DFT-PBEsol predicts that tetragonal MnPt₄Ni₅ intermetallic [P4/m] has a largest local magnetic moment (spin contribution) of 0.000 μ_B. DFT-r2SCAN predicts that rhombohedral manganese nickel tungsten oxide (Mn₂NiWO₆) [R3] has a largest local magnetic moment (spin contribution) of 4.480 μ_B. AM05 gives tetragonal Ag₂FeCuAs₂O₈ [P4̄] a largest local magnetic moment (spin contribution) of 3.669 μ_B. WC predicts that tetragonal CrO (chromous oxide) [P4₂/mmc] has a largest local magnetic moment (spin contribution) of 2.979 μ_B. rMGGAC predicts that KNaMnH6 [P42/mmc] has a largest local magnetic moment (spin contribution) of 3.151 μ_B. DFT-HSE06 gives TbTe [Fm-3m] (+1% biaxial strain in the (110) plane) a largest local magnetic moment (spin contribution) of 5.991 μ_B. rMS-RPBEl gives tetragonal cesium rubidium manganese oxide (CsRb₂MnO₄) [I4̄2m] (at a pressure of 0.5 GPa) a largest local magnetic moment (spin contribution) of 1.635 μ_B. DFT-HSE06 predicts that rhombohedral strontium osmium fluoride (SrOsF₆) [R3̄] has a largest local magnetic moment (spin contribution) of 1.241 μ_B. HSE06+D3 gives beta-O [R-3m] (+1% biaxial strain in the (0001) plane) a largest local magnetic moment (spin contribution) of 0.831 μ_B, a strain energy of -0.705 meV per atom and a mean biaxial stress (tension positive) of 0.070 GPa. r2SCAN+SOC gives hexagonal strontium iron oxide (SrFe₂O₆) [P6₃/mcm] (remark: not the ground state) a largest local magnetic moment (spin contribution) of 2.455 μ_B and a largest magnitude of the atomic orbital moment μL of 0.003 μ_B. In experiments on BiFeO3 (R3c), the ordered moment is 3.9 μB (for Fe, give or take 0.2, including the spin that spreads onto neighbouring oxygen, at 5 K, by inelastic neutron scattering, on a single crystal). r2SCAN0 predicts that tetragonal bismuth iron oxide has a largest local magnetic moment (spin contribution) of 4.167 μ_B and a median energy of optical excitations of 8.964 eV. DFT-PBEsol gives monoclinic potassium iron oxide (K₆Fe₂O₅) [Cm] (under uniaxial strain of +1.6% in the [001] direction) a largest local magnetic moment (spin contribution) of 3.184 μ_B, a strain energy of 0.418 meV per atom and a uniaxial stress (+ tensile, − compressive) of 0.501 GPa. rMS-RPBEl gives tetragonal rubidium sodium manganese oxide (RbNa₂MnO₄) [I4̄] (using the RbNa₂ReO₄ cell parameters) a largest local magnetic moment (spin contribution) of 1.597 μ_B. DFT-HSE06 predicts that V2OF5 [C2] has a largest local magnetic moment (spin contribution) of 1.557 μ_B. MS-B86bl predicts that tetragonal Tl₂MnSiS₄ [I4̄2m] (using the Tl₂MnSiSe₄ cell parameters) has a largest local magnetic moment (spin contribution) of 4.433 μ_B. PBEsol+SOC gives monoclinic strontium cobalt gallium oxide (Sr₂CoGa₂O₆) [C2/m] a largest local magnetic moment (spin contribution) of 2.544 μ_B and a largest magnitude of the atomic orbital moment μL of 0.153 μ_B. As measured, unstrained LaVO3 (phase not stated) has an ordered moment of 1.31 μB (for V, 4.2 K). DFT-HSE06 gives orthorhombic LaVO₃ (lanthanum vanadium trioxide) [Imma] (using the LaCrO₃ cell parameters) a largest local magnetic moment (spin contribution) of 1.564 μ_B. HSEsol gives MnOF [P41212] (remark: not the ground state) a largest local magnetic moment (spin contribution) of 3.545 μ_B. DFT-HSE06 predicts that KUCuS3 [Cmcm] (+0.5% uniaxial strain along [001]) has a largest local magnetic moment (spin contribution) of 1.874 μ_B. DFT-r2SCAN predicts that a two-dimensional (2D) nanosheet of CrOCl (chromium(III) oxide chloride) (uniaxial strain of +0.5% in the sheet plane, transverse to the shortest primitive vector) has a largest local magnetic moment (spin contribution) of 2.915 μ_B, a strain energy of 0.249 meV per atom and a uniaxial stress as force per unit width (positive for tension) of 0.962 N/m. LDA+U gives tetragonal vanadium niobium oxide (VNbO₄) [P4̄2₁m] a largest local magnetic moment (spin contribution) of 1.820 μ_B. DFT-PBEsol predicts that rhombohedral sodium mercury manganese chloride (Na₂HgMnCl₆) [R3] (magnetic moments reversed on every other (101̄1) plane) has a largest local magnetic moment (spin contribution) of 4.330 μ_B and an energy difference ΔE with respect to the ferromagnetically initialised state of -20.15 meV per Mn atom. PBEsol+U gives Gd2CN2O2 [P-3m1] (+0.75% biaxial strain in the (0001) plane) a largest local magnetic moment (spin contribution) of 6.850 μ_B. DFT-HSE06 gives rutile vanadium(IV) oxide [P4₂/mnm] (under uniaxial strain of -1.2% in the [110] direction) a largest local magnetic moment (spin contribution) of 1.024 μ_B.